* TaNi2PO7 (Cm): DFT (r2SCAN) (remark: not the ground state) largest on-site spin moment 1.705 Bohr magnetons
* hexagonal FeInO3, under an applied pressure of 9 GPa: hybrid DFT (HSE06) (remark: not the ground state) largest on-site spin moment 4.095 Bohr magnetons
* NiP2O6 (nickel metaphosphate) (C2/m), in the NiV2O6 lattice: PBEsol+U largest on-site spin moment 1.835 Bohr magnetons
* spinel MgV2O4 (Fd-3m), +2% biaxial strain in the (001) plane: hybrid DFT (HSE06) (remark: not the ground state) largest on-site spin moment 1.866 Bohr magnetons; vs lab value: MgV2O4 (Fd-3m): ordered moment = 0.47 μB (for V, the component along c, at a low temperature, by neutron diffraction, on a single crystal)
* NiRbSbF6 (P3): DFT (LDA) largest on-site spin moment 1.649 Bohr magnetons
* GeCu2O4 (Fddd), (110) in-plane biaxial strain of +2%: DFT (PBEsol) (remark: doubtful: it relaxed to a cell whose proportions differ from the given one's by over 8%) largest on-site spin moment 0.552 Bohr magnetons, strain energy 3.894 meV per atom, average in-plane stress (σ_xx + σ_yy)/2 (tensile > 0) 2.812 GPa; vs lab value: unstrained GeCu2O4 (I41/amd): ordered moment = 0.89 μB (for Cu, 2 K, neutron powder diffraction)
* PbVO2 (R-3m), +1% strain applied along the [11-20] axis: DFT (r2SCAN) largest on-site spin moment 1.579 Bohr magnetons
* Mn2Sr2OTe2F2 (I4/mmm), -1% strain applied along the [110] axis: LDA+U largest on-site spin moment 4.475 Bohr magnetons
* MoCs2OF5 (I4mm), (001) in-plane biaxial strain of -3.6%: hybrid DFT (HSE06) largest on-site spin moment 0.533 Bohr magnetons, strain energy 4.022 meV per atom, average in-plane stress (σ_xx + σ_yy)/2 (tensile > 0) -0.831 GPa
* IrBaSiO6 (P312), -2% strain applied along the [11-20] axis: HSE03 largest on-site spin moment 1.345 Bohr magnetons, strain energy 2.963 meV per atom, longitudinal stress in uniaxial tension (+) or compression (−) -3.380 GPa
* NiCuO2 (C2/m), (001) in-plane biaxial strain of -1%: r²SCAN+SOC (remark: doubtful) largest on-site spin moment 1.519 Bohr magnetons, max. abs. orbital moment on a single atom 0.075 Bohr magnetons
* alpha-oxygen, under an applied pressure of 4.5 GPa: rev-vdW-DF2 largest on-site spin moment 0.813 Bohr magnetons
* MnLaSbO6 (P312), (10-10) in-plane biaxial strain of -3%, no out-of-plane cell relaxation: DFT (PBEsol) largest on-site spin moment 2.464 Bohr magnetons, strain energy 25.12 meV per atom, average in-plane stress (σ_xx + σ_yy)/2 (tensile > 0) -10.88 GPa
* MnCaF6 (R-3): r²SCAN+rVV10 (remark: doubtful: it relaxed to a cell whose proportions differ from the given one's by over 8%) largest on-site spin moment 2.567 Bohr magnetons
* VHfWO6 (P312): hybrid DFT (HSE06) (remark: not the ground state) largest on-site spin moment 2.308 Bohr magnetons
* FeLaF6 (Fm-3m), (110) in-plane biaxial strain of -1.6%: hybrid DFT (HSE06) largest on-site spin moment 4.273 Bohr magnetons, strain energy 3.961 meV per atom, average in-plane stress (σ_xx + σ_yy)/2 (tensile > 0) -2.089 GPa